Calculated properties

BaO₆Sb₄ (P4/mmm) by r2SCAN meta-GGA -> average volume per atom 15.9 Å³ per atom
Al₃As₅In₄Sb₂ (R3m), under biaxial strain of -2.4% in the (101̄0) plane by PET-OMat-S (machine-learned potential) -> average volume per atom 27.9 Å³ per atom
NbIr2Al (Fm-3m) by GGA-PBEsol -> average volume per atom 15.0 Å³ per atom
MoS₂Se₄Ta₂ (P3m1) by vdW-DF-cx -> average volume per atom 20.9 Å³ per atom
hematophanite (ClFe₃O₈Pb₄), external pressure of 3 GPa by MACE-MPA-0 (machine-learned potential) -> average volume per atom 14.9 Å³ per atom; vs experiment: ClFe3O8Pb4 (P4mm) at ambient pressure: volume = 14.70 Å³/atom (diffraction)
GeO₄Si (C2) by rigid-ion Morse (force field) -> average volume per atom 17.6 Å³ per atom
Al₃As₂B₄P₅ (Imm2), under biaxial strain of +1.5% in the (010) plane by GGA-PBEsol -> average volume per atom 16.0 Å³ per atom
AgCa₂Cl₆Li (R3), external pressure of 0.5 GPa by HSE06 hybrid DFT -> average volume per atom 24.6 Å³ per atom
KSbSeTe (R3m) by HSE06 hybrid DFT -> average volume per atom 32.3 Å³ per atom
YAg4Ga (Cmmm) by rMS-RPBEl -> average volume per atom 19.6 Å³ per atom
CaIn2SiO6 (Cc), at 4 GPa by PET-OMat-S (machine-learned potential) -> average volume per atom 13.0 Å³ per atom
cubic Laves phase Co₂Sc by MACE-MPA-0 (machine-learned potential) -> average volume per atom 13.7 Å³ per atom; vs experiment: volume = 13.63 Å³/atom (diffraction)
V2GaS4 (I41/amd), +1% uniaxial strain along [110] by r2SCAN meta-GGA -> average volume per atom 18.3 Å³ per atom
Hf₄S₈Te₂Zr (C2/m), external pressure of 2 GPa by r2SCAN+D3(BJ) -> average volume per atom 23.0 Å³ per atom
CaGa2AsPO7 (R3) by HSE06 hybrid DFT -> average volume per atom 15.1 Å³ per atom
Pd₅V (Cmmm), under biaxial strain of -1.6% in the (100) plane by PET-OMat-S (machine-learned potential) -> average volume per atom 14.7 Å³ per atom